First-principles data

Al3Pa (Pm-3m), compare: structure by RPBE → volume V from the Hammer–Hansen–Nørskov functional (RPBE) 20.31 Å3/atom, RPBE enthalpy of formation ΔHf at 0 K -0.266 eV/atom
Nb2O5 (Pnma), compare: structure by RPBE → volume V from the Hammer–Hansen–Nørskov functional (RPBE) 15.02 Å3/atom, RPBE enthalpy of formation ΔHf at 0 K -2.512 eV/atom; vs experiment: Nb2O5 (C2/c): volume 11.91 Å³/atom (diffraction); Nb2O5 (phase not stated): formation enthalpy -454 kcal/mol (298 K)
C5Sn3Ta3V4 (R3m), compare: mixture by RPBE → volume V from the Hammer–Hansen–Nørskov functional (RPBE) 13.90 Å3/atom, RPBE enthalpy of formation ΔHf at 0 K -0.334 eV/atom, largest magnetic moment on any atom in GGA-RPBE 0.00 μB
Cs2Sc5Th3As4Te6 (R-3m), compare: mixture by RPBE → volume V from the Hammer–Hansen–Nørskov functional (RPBE) 30.59 Å3/atom, RPBE enthalpy of formation ΔHf at 0 K -1.227 eV/atom